First-principles data

| Compound | Symmetry | Case | experimental value | Method | Remark | Result |
|---|---|---|---|---|---|---|
| AlBP2 | P-4m2 | - | - | DFT-PBE | - | electron effective mass 0.36 m_0 |
| wurtzite ZnSe | P63mc | at 2 GPa | - | DFT-PBEsol | - | relative change in volume ΔV/V0 -2.813 % |
| Cl2Pb | Fm-3m | - | Cl2Pb (orthorhombic, Pnma): shear modulus 10.24 GPa (298 K, Hill average of single-crystal constants, Brillouin scattering elastic constants) | DFT-PBEsol | - | VRH shear modulus G 12.83 GPa; E_Hill 35.05 GPa; c11 74.50 GPa; c12 28.16 GPa; c44 8.44 GPa |
| rutile O2Sn | - | - | volume 11.92 Å³/atom (diffraction) | PET-OMAD-S (machine-learned potential) | - | cell volume per atom 12.2 Å3/atom |
| rock salt CaO | Fm-3m | +1.2% biaxial strain in the (001) plane | - | PET-MAD-S 1.6 (machine-learned potential) | - | strain energy Es 2.868 meV/atom; direction-averaged in-plane stress σip (positive for tension) 2.699 GPa |
| Mo3Ti | P4/mmm | - | - | DFT-PBEsol | - | compression modulus 231 GPa |
| antifluorite Na2Te | - | at 4 GPa | - | DFT-PBEsol | - | electron effective mass 0.21 m_0 |
| Al2AsInP2 | I-4m2 | - | - | DFT (LDA) | - | hole conductivity effective mass (directional harmonic mean) 0.247 m_0; VRH shear modulus G 40.73 GPa; E_Hill 104.2 GPa; c11 142.1 GPa; c12 34.40 GPa |
| zinc blende GaP | F-43m | - | hole mass 0.5 m_e (zincblende, 300 K) | SCAN | - | hole conductivity effective mass (directional harmonic mean) 0.218 m_0 |
| CdH2O2 | P-3m1 | - | a = 3.499 Å (brucite type), density 4.79 g/cm³ (hexagonal) | PBE+D3(BJ) | - | lattice parameter a 3.556 Å; length of lattice vector c 4.593 Å; density ρ 4.833 g/cm3; average distance from each atom to its closest neighbor 1.253 Å |
| In3Sc | Pm-3m | on the lattice of LaIn3 | - | r²SCAN+rVV10 | - | average electron speed at the Fermi level 6.343 10⁵ m/s |
| Si2Ti | I4/mcm | - | Si2Ti (Fddd): formation enthalpy -171 kJ/mol (solute-solvent drop calorimetry) | DFT (LDA) | doubtful: it includes the strain energy of another functional's geometry | ΔEf -0.11 eV per atom |
| hexagonal Li3P | P63/mmc | +1% biaxial strain in the (11-20) plane | - | DFT-r2SCAN | - | hole conductivity effective mass (directional harmonic mean) 0.664 m_0 |
| BInN2 | P-4m2 | - | - | DFT-PBEsol | doubtful | static relative permittivity 18.4 |
| Al2PSb | P-4m2 | +2% uniaxial strain along [100] | - | DFT-PBE | - | calculated smallest valence-to-conduction band gap at the same k-point 0.527 eV |
| diamond (C) | - | +2% biaxial strain in the (001) plane, other dimensions held | unstrained C (diamond, Fd-3m): static permittivity 5.58 | DFT-PBEsol | - | static relative permittivity 5.9 |
| Ni2SnTi | Fm-3m | at 2 GPa | Ni2SnTi (Fm-3m) at ambient pressure: volume 14.11 Å³/atom (diffraction) | DFT-PBEsol | - | cell volume per atom 13.6 Å3/atom |
| cubic Laves phase NaPt2 | - | - | - | DFT (LDA) | doubtful | near-Fermi-level density of states (DOS, window half-width ≈ 0.2 eV) 0.389 states/eV per atom |
| ThCr2Si2-type As2BaRh2 | I4/mmm | - | a = 4.053, c = 12.77 Å (tetragonal ThCr2Si2 type, single crystal X-ray diffraction) | DFT-r2SCAN | - | density ρ 7.647 g/cm3; average distance from each atom to its closest neighbor 2.644 Å; lattice parameter a 4.052 Å; length of lattice vector c 13.04 Å; average Rh-site bond length (4 nearest neighbors) 2.448 Å |
| Al2GaNP2 | P3m1 | - | - | DFT-r2SCAN | - | electron effective mass 0.22 m_0 |
| BaGaSiH | P3m1 | - | - | HSE06@PBE | - | calculated electronic band gap 0.88 eV |
| InN2Sc | P4/mmm | +5.4% shear strain between [001] and [110] | - | GW (G₀W₀@PBE) | - | calculated electronic band gap 0.87 eV |
| 1T-LiS2Ti | P-3m1 | +0.8% biaxial strain in the (11-20) plane | - | DFT-PBE | - | near-Fermi-level density of states (DOS, window half-width ≈ 0.2 eV) 0.540 states/eV per atom; average electron speed at the Fermi level 3.517 10⁵ m/s; Drude plasma energy ħω_p averaged over directions 3.637 eV; bulk resistivity × MFP, directional mean 15.01 10⁻¹⁶ Ω m²; strain energy Es 1.018 meV/atom; direction-averaged in-plane stress σip (positive for tension) 1.162 GPa |
| antifluorite Rb2Se | - | +2.4% biaxial strain in the (001) plane, other dimensions held | - | DFT-r2SCAN | - | electron effective mass 0.33 m_0 |